HLE17 run on ilmenite NiTiO3 (space group R-3) finished: net magnetization = 0.40 μ_B/atom; vs experiment: saturation moment per atom = 0.446 μB (in a saturating field, 1.5 K, pulsed-field magnetisation)
DFT (PBEsol) run on Ag₃AuSb₄Te₄ (space group P1), P1-ordered finished: cell volume per atom = 26.5 Å³ per atom